With hybrid DFT (HSE06), we obtain for tetragonal AgCuIn₂Te₄ (I-42m) a calculated least direct gap of 0.72 eV and a calculated band gap with spin-orbit coupling of 0.48 eV.
Calculations on monoclinic K₂O₃Zn₂ (P2₁/c) with hybrid DFT (HSE06) yield a calculated least direct gap of 3.10 eV, a density of 4.07 g/cm³ and an energy above competing phases of 2 meV/atom.
With hybrid DFT (HSE06), we obtain for monoclinic HgNd₂O₄ (C2/m) (remark: 4f levels left out) a calculated least direct gap of 3.85 eV and a calculated band gap with spin-orbit coupling of 3.76 eV.
With hybrid DFT (HSE06), we obtain for Tl2ZnSiTe4 (I-42m) a calculated least direct gap of 0.88 eV and a calculated band gap with spin-orbit coupling of 0.66 eV.
With HSEsol, we obtain for Ca2ZnO3 (C2/c) a calculated least direct gap of 4.33 eV, a density of 4.11 g/cm³ and an energy above competing phases of 106 meV/atom.
Experiment gives Cu2CdGeS4 (Pmn21) a band gap of 2.0 eV (wurtz-stannite, 300 K, average or recommended value). With hybrid DFT (HSE06), we obtain for wurtzite-stannite copper cadmium germanium sulfide a calculated least direct gap of 1.68 eV.
In the lab, O5Pb2W (C2/c) shows a band gap of 3.4 eV (powder, UV/Vis reflectance edge). With hybrid DFT (HSE06), we obtain for monoclinic O₅Pb₂W (C2/m) a calculated least direct gap of 4.24 eV.
With hybrid DFT (HSE06), we obtain for rhombohedral As₂BaO₈Sr₂ (R-3m) a calculated least direct gap of 6.14 eV.
With hybrid DFT (HSE06), we obtain for monoclinic Hg₂Mg₃Se₅ (C2) a calculated least direct gap of 1.99 eV and a calculated band gap with spin-orbit coupling of 1.88 eV.
With hybrid DFT (HSE06), we obtain for CsCuZrSe3 (Cmcm) a calculated least direct gap of 1.03 eV and a calculated band gap with spin-orbit coupling of 0.98 eV.
Calculations on orthorhombic AgRb₂Se₄V (Fddd) with hybrid DFT (HSE06) yield a calculated least direct gap of 2.09 eV.
Calculations on NaWO2(AsO4) (Pna21) with hybrid DFT (HSE06) yield a calculated least direct gap of 4.78 eV.